Computed values

orthorhombic CaPbO3 (space group Pnma) by DFT-HSE06 => calculated min. direct gap 1.71 eV, calculated Eg (with SOC) 1.70 eV
tetragonal Zn5SeS4 (space group I-4) by DFT-HSE06 => calculated min. direct gap 3.21 eV
ZnSc2S4 (space group Fd-3m) by DFT-r2SCAN => calculated min. direct gap 0.93 eV [expt.: optical gap = 2.1 eV (spinel, optical absorption)]
hexagonal LuInO3 (space group P63cm) by r2SCANh => calculated min. direct gap 3.31 eV, theoretical density 8.34 g/cm3, formation energy with respect to competing phases 30 meV atom⁻¹ [expt.: density = 8.3 g/cm³]
MgBeTe2 (space group I-42d) by DFT-HSE06 => calculated min. direct gap 2.86 eV, calculated Eg (with SOC) 2.57 eV
BaZrO3 (space group I4/mcm) by DFT-HSE06 => calculated min. direct gap 4.74 eV [expt.: BaZrO3 (cubic perovskite, Pm-3m): smallest direct gap = 4.89 eV (UV-visible transmittance)]
tetragonal LiY(CO3)2 (space group I-42d) by DFT-HSE06 => calculated min. direct gap 7.07 eV, calculated Eg (with SOC) 6.97 eV
monoclinic AgRhS2 (space group P21/m) by DFT-HSE06 => calculated min. direct gap 1.93 eV
trigonal Sc2TeO6 (space group P321) by DFT-HSE06 => calculated min. direct gap 5.10 eV
rhombohedral B6P (space group R-3m) by DFT-HSE06 => calculated min. direct gap 3.49 eV, theoretical density 2.63 g/cm3, formation energy with respect to competing phases -185 meV atom⁻¹ [expt.: density = 2.6 g/cm³ (crystal or theoretical maximum density)]
CuCd2AlTe4 (space group I-42m) by DFT-HSE06 => calculated min. direct gap 1.79 eV, calculated Eg (with SOC) 1.52 eV
tetragonal CrZrSbO6 (space group P42nm) by DFT-HSE06 => calculated min. direct gap 4.30 eV, theoretical density 5.83 g/cm3, formation energy with respect to competing phases 38 meV atom⁻¹
Bi3In5O12 (space group Ia-3d) by DFT-HSE06 => calculated min. direct gap 3.76 eV, calculated Eg (with SOC) 3.26 eV, theoretical density 8.01 g/cm3, formation energy with respect to competing phases 122 meV atom⁻¹
tetragonal Ag2CuSbS4 (space group I-42m) by r2SCANh => calculated min. direct gap 0.74 eV, calculated Eg (with SOC) 0.72 eV, theoretical density 4.91 g/cm3, formation energy with respect to competing phases 24 meV atom⁻¹
orthorhombic Ba7TiN6 (space group Pbcn) by DFT-HSE06 => calculated min. direct gap 2.14 eV
BaLaMgRuO6 (space group I-4) by DFT-HSE06 => calculated min. direct gap 2.60 eV, calculated Eg (with SOC) 2.46 eV
Mg2AlAsN4 (space group P1) by DFT-HSE06 => calculated min. direct gap 3.88 eV, calculated Eg (with SOC) 3.88 eV
Mg2Ga2Se4S (space group P-3m1) by DFT-HSE06 => calculated min. direct gap 1.63 eV
orthorhombic Ga3AlN4 (space group Pmn21) by DFT-HSE06 => calculated min. direct gap 3.82 eV, theoretical density 5.45 g/cm3, formation energy with respect to competing phases 2 meV atom⁻¹ [expt.: Ga3AlN4 (alloy, P63mc): band gap = 3.95 eV (film, 106 nm, 300 K, spectroscopic ellipsometry)]
orthorhombic KNaGeO3 (space group Pna21) by DFT-HSE06 => calculated min. direct gap 4.97 eV, calculated Eg (with SOC) 4.97 eV, theoretical density 3.41 g/cm3, formation energy with respect to competing phases 8 meV atom⁻¹
monoclinic Mg6Se5S (space group C2/m) by DFT-HSE06 => calculated min. direct gap 2.89 eV, calculated Eg (with SOC) 2.65 eV
trigonal MgSb4Te7 (space group P-3m1) by DFT-r2SCAN => calculated min. direct gap 0.59 eV
chalcopyrite LiInTe2 by DFT-HSE06 => calculated min. direct gap 2.29 eV, calculated Eg (with SOC) 2.00 eV, theoretical density 4.72 g/cm3, formation energy with respect to competing phases -44 meV atom⁻¹ [expt.: band gap = 1.46 eV (chalcopyrite), density = 4.87 g/cm³ (tetragonal)]
tetragonal CuCd2GaTe4 (space group I-42m) by DFT-HSE06 => calculated min. direct gap 1.32 eV, calculated Eg (with SOC) 1.05 eV, theoretical density 5.74 g/cm3, formation energy with respect to competing phases 21 meV atom⁻¹